First-principles data

- CdGeP2 (space group Amm2, orthorhombic): GGA-PBEsol density of states within about 0.4 eV of the Fermi energy 0.251 states/eV per atom, E − E(I-42d ordering) 117.2 meV/atom
- K2NiF4-type Ca2GeO4, -0.75% (001) biaxial strain: PET-OMat-S (machine-learned potential) atomic volume 12.0 Å^3/atom [experiment: unstrained Ca2GeO4 (Pnma): volume 14.46 Å³/atom (295 K, diffraction)]
- Cu4MgSn (space group C2/m, monoclinic): r2SCAN meta-GGA density of states within about 0.2 eV of the Fermi energy 0.241 states/eV per atom
- Pt5SnSb (space group P4/mmm, tetragonal), at 6 GPa: OFR2 atomic volume 16.9 Å^3/atom